| crystal | symmetry | system | theory | remark | result | experimental value |
|---|---|---|---|---|---|---|
| Pb₂HfZrO₆ (lead hafnium zirconium oxide) | I4/m, no. 87 | - | PBE | - | electron effective mass 0.30 m₀ | - |
| PbSi3Ge4 | P3m1 | - | PET-OMAD-S (machine-learned potential) | - | cell volume per atom 24 Å3/atom | - |
| silicon(IV) oxide (SiO₂) | Ima2, no. 46 | (100)-plane biaxial strain: +1.5% | r2SCAN | - | cell volume per atom 18 Å3/atom | unstrained SiO2 (P3121): volume = 12.62 Å³/atom (diffraction) |
| ordered ZrSe₁.₅S₀.₅ | Cm, no. 8 | (100)-plane biaxial strain: +1% | PBE+D3(BJ) | doubtful: the gap is so narrow that the bands may be inverted | directionally averaged hole effective mass (harmonic mean) 0.401 m₀ | - |